Simulation summary

formula & symmetry & case & functional & remark & result & measured \\
\hline
lanthanum vanadium trioxide & Pm-3m & - & MACE-MPA-0 (machine-learned potential) & not the ground state & average volume per atom 12.4 Å^3/atom & volume 11.96 Å³/atom (diffraction) \\
Nb5N6 & P63/mcm & - & DFT (LDA) & - & N(E) within ~0.4 eV of E$_F$ 0.283 states/eV per atom & - \\
copper scandium aluminum oxide Cu$_2$ScAlO$_4$ & P-3m1 & - & DFT (r2SCAN) & - & theoretical band-gap energy 2.20 eV & - \\
Ge$_4$S$_2$SeTe & Pm & -2% (001) biaxial strain & rev-vdW-DF2 & doubtful: the gap is so narrow that the bands may be crossed or inverted & theoretical smallest direct gap 0.153 eV & - \\
Ga$_2$In$_4$PSb$_5$ & P3m1 & - & DFT (r2SCAN) & - & average volume per atom 31.5 Å^3/atom & - \\
titanium chromium oxide TiCrO$_3$ & R32 & +3% (0001) biaxial strain & SevenNet-l3i5 (machine-learned potential) & - & average volume per atom 11.3 Å^3/atom & - \\
cobalt dichloride & - & 2D sheet & RPBE & - & highest spin moment of any atom 2.551 μ_B & - \\
SrCaO2 & R-3m & +1.2% uniaxial strain along [0001] & MACE-MPA-0 (machine-learned potential) & - & average volume per atom 15.9 Å^3/atom & - \\
NiCuBC & Amm2 & - & PET-OMat-S (machine-learned potential) & - & frequency of the lowest Γ-point optical mode (negative values denote imaginary frequencies) 135.2 cm⁻¹ & - \\
CoNiCuAl3 & Amm2 & +3% shear strain between [100] and [001] & DFT (r2SCAN) & - & N(E) within ~0.2 eV of E$_F$ 0.402 states/eV per atom; ΔE vs. the undeformed cell 4.371 meV/atom; shearing stress 3.935 GPa & - \\
beta-gallium(II) selenide & - & +1.2% (0001) biaxial strain & hybrid DFT (HSE06) & - & theoretical band-gap energy 1.41 eV & unstrained GaSe (P63/mmc): band gap 2.0 eV \\
GeSi3 & Cmcm & +3% uniaxial strain along [001] & Tersoff (force field) & - & average volume per atom 21.0 Å^3/atom & - \\
barium bismuth tantalum oxide Ba$_2$BiTaO$_6$ & P4/mmm & lattice parameters set to Sr$_2$BiTaO$_6$ values & vdW-DF2 & doubtful & N(E) within ~0.2 eV of E$_F$ 0.103 states/eV per atom & - \\
In$_5$SbAs$_4$ & Cm & - & SevenNet-l3i5 (machine-learned potential) & without LO-TO splitting & highest Γ-point phonon frequency 200 cm⁻¹ & - \\
YGaAl2N4 & Pm & on the lattice of InGaAl2N4 & WC & - & theoretical band-gap energy 2.22 eV & - \\
molybdenum mononitride & P6$_3$/mmc & - & SevenNet-l3i5 (machine-learned potential) & - & average volume per atom 10.2 Å^3/atom & MoN (P63mc): volume 10.01 Å³/atom (diffraction) \\